Calculated properties

Q: What does MACE-MPA-0 (machine-learned potential) give for Bi1 Ga1 Se2 (#166)?
A: The formation energy per atom is -0.33 eV atom⁻¹.

Q: What does rMS-RPBEl give for C1 Fe2 Ni1 Zn1 (#123) (up-up-down spin configuration)?
A: The density of states within about 0.4 eV of the Fermi energy is 0.640 states/eV per atom, the spin polarization around the Fermi energy is -23.23 % and the largest on-site spin moment is 2.179 Bohr magnetons.

Q: What does MS1 give for Al1 Cu1 Y2 (#123)?
A: The formation energy per atom is -0.35 eV atom⁻¹.

Task: estimate the DFT (LDA) result for Ca2 F2 Te1 (#164) (biaxially strained by -0.5% in the (11-20) plane).
Answer: calculated Eg 1.38 eV

Task: estimate the DFT-HSE06 result for Fe1 Mo3 (#223).
Answer: largest on-site spin moment 3.172 Bohr magnetons, ν (Hill average) 0.315, isotropic aggregate VP 6.278 km s⁻¹, shear sound speed (polycrystalline) 3.260 km s⁻¹ and θD from elastic constants 442.6 K

Task: estimate the DFT-r2SCAN result for ecandrewsite (ZnTiO3) (+1% axial strain in the [0001] direction).
Answer: calculated Eg 3.45 eV
Experimentally, unstrained ZnTiO3 (R-3) has a band gap of 3.1 eV.

Q: What does r2SCAN+D3(BJ) give for Al1 In1 Se6 Zn3 (#146)?
A: The electron effective mass is 0.17 m_e.

Q: What does AM05 give for wurtzite ZnS (P63mc)?
A: The electron effective mass is 0.18 m_e.
As measured, ZnS (P63mc) has an electron mass of 0.28 m_e (experimental value quoted from Madelung's 1992 compilation).

Task: estimate the DFT-PBEsol result for Ni3 Sb1 Sr4 (#25).
Answer: θD from elastic constants 214.8 K

Q: What does HSE06+D3 give for C20H14S2 (#14)?
A: The cell parameter a is 14.12 Å, the cell length b is 7.506 Å, the cell length c is 7.006 Å, the ρ is 1.445 g/cm3, the average nearest-neighbor distance ⟨dNN⟩ is 1.202 Å and the β angle of the conventional unit cell is 99.59 °.

Task: estimate the SCAN result for FePt (Pm-3m) (remark: not the ground state).
Answer: average volume per atom 13.7 Å³ per atom
As measured, FePt (P4/mmm) has a volume of 13.70 Å³/atom (diffraction).

Task: estimate the DFT-HSE06 result for ordered Cd0.2Zn0.8O (#71) (+3% axial strain in the [010] direction).
Answer: calculated Eg 1.83 eV

Task: estimate the r2SCAN-L result for Cd4 Pb1 Se5 (#82).
Answer: average volume per atom 31.2 Å³ per atom

Task: estimate the DFT-r2SCAN result for Co6 Nb1 Ti5 (#65) (at 4 GPa).
Answer: average volume per atom 13.2 Å³ per atom

Task: estimate the PET-MAD-S 1.6+D3(BJ) (machine-learned potential) result for β-BeO (biaxially strained by +3% in the (100) plane).
Answer: strain-induced change in total energy 16.59 meV per atom and average in-plane normal stress (+ tensile, − compressive) 12.33 GPa

Task: estimate the DFT-PBEsol result for Pd1 Sn1 (#11).
Answer: ⟨dNN⟩ (Pd site, 13-fold coordination) 3.125 Å